DFT results

We ran r2SCAN+U on GaAlV2O6 [No. 146] and found that its net magnetic moment μ is 0.40 Bohr magnetons per atom. When Na2BaNpCl8 [No. 10] is calculated with r2SCAN+U, the net magnetic moment μ is 0.25 Bohr magnetons per atom. When RbNaTaCl6 [P-31c] is calculated with r2SCAN+rVV10, the net magnetic moment μ is 0.11 Bohr magnetons per atom. We ran DFT-r2SCAN on V2MnRh3 [Cmmm] and found that its net magnetic moment μ is 0.21 Bohr magnetons per atom. When VMnCoGa [No. 215] is calculated with DFT-r2SCAN, the net magnetic moment μ is 0.01 Bohr magnetons per atom. Measurements on VMnCoGa (alloy, Fm-3m) find a saturation moment per atom of 0.0925 μB (5 K, magnetization). We ran r2SCAN+U on NaPuO2(CO3) [No. 194] and found that its net magnetic moment μ is 0.00 Bohr magnetons per atom. When LiPuNb2N4 [No. 10] is calculated with DFT-r2SCAN, the net magnetic moment μ is 0.00 Bohr magnetons per atom. When CuHgF4 [No. 140] is calculated with r2SCAN+U, the net magnetic moment μ is 0.00 Bohr magnetons per atom.